Calculated properties

[SCAN] HfSiO4 (F-43m), under 1.5 GPa: theoretical band gap = 5.4 eV; vs experiment: HfSiO4 (amorphous) at ambient pressure: band gap = 6.0 eV
[r2SCAN+D4] Bi2O2Se (I4/mmm): volume = 18 Å³/atom; vs experiment: volume = 18.49 Å³/atom (diffraction)
[PET-OMat-S (machine-learned potential)] TaVN2 (P3m1): volume = 12 Å³/atom
[HSE06@PBE] GeSi2N4 (P2_1/m), +1.6% equibiaxial strain in (001): theoretical band gap = 4.8 eV